Computed values

Task: estimate the DFT-LDA result for Ni2GeSb (space group P-6m2).
Answer: volume per atom 14.9 Å^3/atom

Q: What does r²SCAN give for TiCuGe (space group P4/nmm)?
A: The volume per atom is 14.5 Å^3/atom.

Q: What does r²SCAN+D3(BJ) give for Se (space group Cmcm)?
A: The volume per atom is 29.2 Å^3/atom.
Measurements on Se (P21/c) find a volume of 30.28 Å³/atom (diffraction).

Task: estimate the r²SCAN result for ScAgSe2 (space group R3m, No. 160) (+3% uniaxial strain along [0001]).
Answer: volume per atom 24.0 Å^3/atom

Task: estimate the PET-OMat-S (machine-learned potential) result for AuPd2Sn (space group P3m1, No. 156).
Answer: volume per atom 18.6 Å^3/atom

Q: What does DFT-LDA give for Mo3S3Se2Te (space group P3m1)?
A: The volume per atom is 18.9 Å^3/atom.

Q: What does PET-OMAD-S (machine-learned potential) give for TiAuZnGa (space group Pmmm)?
A: The volume per atom is 15.4 Å^3/atom.

Task: estimate the DFT-LDA result for SiGe (space group P-6m2, No. 187) (at 3 GPa).
Answer: volume per atom 20.2 Å^3/atom

Q: What does MACE-MPA-0 (machine-learned potential) give for InSn (space group P4/mmm, No. 123) (remark: doubtful: it relaxed to a cell whose proportions differ from the given one's by over 8%)?
A: The volume per atom is 27.4 Å^3/atom.

Task: estimate the GGA-PBEsol result for ScMg6Y (space group P4/mmm).
Answer: volume per atom 23.6 Å^3/atom

Q: What does r²SCAN+rVV10 give for D019 Fe3Sn (space group P63/mmc) (+1% uniaxial strain along [1-100])?
A: The volume per atom is 14.0 Å^3/atom.
Measurements on unstrained Fe3Sn (P63/mmc) find a volume of 13.98 Å³/atom (diffraction).

Q: What does r²SCAN give for chalcopyrite ZnSnAs2 (space group I-42d) (at 2 GPa)?
A: The volume per atom is 24.5 Å^3/atom.
Measurements on ZnSnAs2 (I-42d) at ambient pressure find a volume of 25.04 Å³/atom (diffraction).